DFT results

Ca2VN3 [Cmcm] by r2SCAN → D_calc 3.69 g cm⁻³, decomposition energy (negative if stable) 145 meV atom⁻¹, cohesive energy 5.14 eV atom⁻¹
spinel ZnMn2O4 by r²SCAN+rVV10 → V/N 10.6 Å³ per atom; vs observed: volume = 10.80 Å³/atom (diffraction)
EuThB4C4 [No. 83] by r2SCAN → D_calc 7.08 g cm⁻³, decomposition energy (negative if stable) 0 meV atom⁻¹, cohesive energy 6.80 eV atom⁻¹, electronic density of states at the Fermi level N(EF) 0.25 per eV per atom
Mn2NiAs3 [R-3c] by r2SCAN → D_calc 6.73 g cm⁻³, decomposition energy (negative if stable) 67 meV atom⁻¹, cohesive energy 3.62 eV atom⁻¹, electronic density of states at the Fermi level N(EF) 0.55 per eV per atom
CdFeF4 [No. 15], start: HSE06 by DFT (HSE06) → HSE06 starting-point band gap for G0W0 2.06 eV
Ba2Fe3NiAs4 [No. 72] by r2SCAN → maximum local moment m_max 2.85 Bohr magnetons, magnetic polarization J 0.00 T, absolute DOS spin polarization at EF 0.0 %, E(lowest non-FM order) − E(FM) -222 meV per magnetic atom
RbSbAsF7 [No. 1] by r²SCAN+D3 → magnetization M 0.00 μB per atom
CaNi2Ga3 [No. 63] by r2SCAN → magnetization M 0.00 μB per atom
NiFeO2 [I41/amd] by r²SCAN+U → magnetization M 0.50 μB per atom
Dy2MgGe2 [No. 127] by r2SCAN → D_calc 7.43 g cm⁻³, decomposition energy (negative if stable) -36 meV atom⁻¹, electronic density of states at the Fermi level N(EF) 0.25 per eV per atom
spinel LiTi2O4 [No. 227] by r2SCAN (remark: the magnetic order is undecided) → maximum local moment m_max 0.22 Bohr magnetons, magnetic polarization J 0.10 T, absolute DOS spin polarization at EF 25 %, E(lowest non-FM order) − E(FM) 4 meV per magnetic atom
CsTaF6 [No. 194] by HSE06 → magnetization M 0.00 μB per atom
HfTi2N3Br3 [No. 59], gap: HSE06, wavelength: 589, thickness: 500 by PBE → calculated Kane energy parameter of the lowest vertical band-to-band transition 0.00 eV
ScNi2As2 [No. 139] by r2SCAN → heat of formation -0.67 eV atom⁻¹
GeAsTe [R3m], pair: As Ge by PET-MAD, in a cluster expansion on structures that the potential relaxed and DFT didn't → disordering temperature T_dis (MLIP-CE) 2148 K, antisite fraction at 1000 K from an MLIP-based cluster expansion 5.5 %, ordering energy from an MLIP-based cluster expansion 90 meV atom⁻¹
Fe2RuSi2 [No. 12] by PBE → V/N 11.6 Å³ per atom
double perovskite Ca3WO6 by PBE → V/N 13.2 Å³ per atom; vs observed: volume = 12.91 Å³/atom (diffraction)
K3Au4 [No. 166], compare: mixture by LDA → calculated Kohn–Sham gap in the local-density approximation (LDA) 0.00 eV
LaBiNi2O6 [No. 146] by r²SCAN+U → decomposition energy (negative if stable) 29 meV atom⁻¹
PbBiO2I [No. 123], temperature: 300, doping: 20 by r2SCAN → Nv*K* for electrons (n = 10²⁰ cm⁻³, T = 300 K) 0.7, thermoelectric power factor (PF) anisotropy ratio, best/worst axis, with electron doping optimized for the best axis (T = 300 K) 64.8, complexity factor (p-type, 10²⁰ carriers/cm³, 300 K) 2.7, peak σS² along the most favourable axis relative to σS² along the least favourable axis at equal p-type doping (300 K) 384.4
Si2O3ClF [No. 143] by optB86b-vdW → calculated difference between the minimum direct gap and the fundamental band gap of the freestanding monolayer 0.00 eV, monolayer ionization potential 8.63 eV, work function difference ΔΦ between the two faces of a free-standing layer 0.55 eV, calculated bandgap difference ΔEg (isolated layer minus bulk crystal) 0.38 eV, isolated-layer net areal moment density m/A 0 μB per nm²
TiO2 [No. 139] by r2SCAN → V/N 11.8 Å³ per atom; vs observed: TiO2 (P42/mnm): volume = 10.41 Å³/atom (diffraction)
Ti2WN3 [No. 189] by r2SCAN → heat of formation -1.31 eV atom⁻¹
Sr4Cd3Si5 [No. 187] by r2SCAN → heat of formation -0.39 eV atom⁻¹
CuBS2 [I-42d] by PBE → magnetization M 0.00 μB per atom
Li2BeGeO4 [Pmn21] by r2SCAN → calculated direct gap Eg^dir 4.84 eV
MnGe2 [No. 140] by r2SCAN → D_calc 7.29 g cm⁻³, cohesive energy 3.59 eV atom⁻¹, electronic density of states at the Fermi level N(EF) 0.455 per eV per atom
Cs3Li2F5 [Amm2] by r2SCAN → D_calc 4.02 g cm⁻³, decomposition energy (negative if stable) 152 meV atom⁻¹, cohesive energy 3.79 eV atom⁻¹
Cs2Al2Sn3O10 [No. 12] by r2SCAN → calculated band gap 3.30 eV
Cs2PtI4Cl2 [No. 139] by r²SCAN+rVV10 → decomposition energy (negative if stable) 24 meV atom⁻¹
ReCl5 [C2221] by r²SCAN+rVV10 → D_calc 4.25 g cm⁻³, decomposition energy (negative if stable) 19 meV atom⁻¹, cohesive energy 3.26 eV atom⁻¹; vs observed: ReCl5 (P21/c): density = 3.98 g/cm³
Tl4Ni7(PO4)6 [Cm] by r²SCAN+U (remark: the magnetic order is undecided) → maximum local moment m_max 1.73 Bohr magnetons, magnetic polarization J 0.23 T, E(lowest non-FM order) − E(FM) -2 meV per magnetic atom